Ba2GaNbO6 (barium gallium niobium oxide) [#225], (111) biaxial strain, ε = -3% by optB88-vdW => volume 13.0 Å³/atom
Cd2Al2Se3Te2 [#164], in the Mg2Al2Se3Te2 lattice by LDA+U => lowest optical phonon at the zone centre (negative if imaginary) 28.65 cm⁻¹
B4P2AsSb [#25] by DFT (PBEsol) => energy of formation -0.05 eV/atom
ZrTaW2Ge2 [P4mm] by HSE06 hybrid DFT (remark: doubtful: the cell is unstable against strain in DFT) => elastic constant C11 200.0 GPa, elastic constant C12 277.4 GPa, elastic constant C13 137.3 GPa, elastic constant C33 390.8 GPa, elastic constant C44 83.98 GPa
rock-salt CaTe [Fm-3m], +1.5% biaxial strain in the (110) plane by DFT (PBEsol) => energy relative to the unstrained cell 3.405 meV/atom, mean in-plane stress, positive in tension 1.150 GPa
C49 TiSi2 [Cmcm] by HSE06 hybrid DFT => volume 14.0 Å³/atom; vs lab value: TiSi2 (Fddd): volume 14.14 Å³/atom (diffraction)
Pd6InSb (palladium indium antimonide) [#187] by DFT-LDA (remark: doubtful: it includes the strain energy of another functional's geometry) => energy of formation -0.41 eV/atom
TiPtCu2 [I4/mmm] by r2SCAN meta-GGA => energy of formation -0.46 eV/atom
La-Au-Ga compound LaAuGa6 [#123], (100) biaxial strain, ε = -1% by PET-OMat-S (machine-learned potential) => lowest optical phonon at the zone centre (negative if imaginary) 42.40 cm⁻¹
Mg3La2 [C2/m] by HISS (remark: doubtful: the cells may differ in a second way, such as a distortion that only some of them made, so their differences needn't come from the stated change) => density of states within about 0.4 eV of the Fermi level 0.740 states/eV per atom
Cr7Ge (chromium germanide) [#200], (001) biaxial strain, ε = +1% by DFT (PBEsol) (remark: without LO-TO splitting) => top optical phonon 326 cm-1
1T-platinum disulfide [#164], (10-10) biaxial strain, ε = +3% by HSE06+D3 (remark: without LO-TO splitting) => top optical phonon 347 cm-1; vs lab value: PtS2 (P-3m1): highest zone-centre phonon 343 cm⁻¹ (film, Raman)
MgZn4Se2Te3 [R3m] by DFT (PBEsol) => shear modulus (Hill average) 21.80 GPa, Young's modulus (Hill average) 57.31 GPa, elastic constant C11 87.50 GPa, elastic constant C12 36.66 GPa, elastic constant C13 30.97 GPa
LiSrCuF6 [P312], +1.5% uniaxial strain along [1-100] by HSE06 hybrid DFT => net moment 0.22 μB/atom
BaYB2O6 [#148], in the BaScB2O6 lattice by DFT (PBEsol) => lowest optical phonon at the zone centre (negative if imaginary) -66.76 cm⁻¹
LaNi4Si [Cmmm] by DFT-LDA => density of states within about 0.2 eV of the Fermi level 0.601 states/eV per atom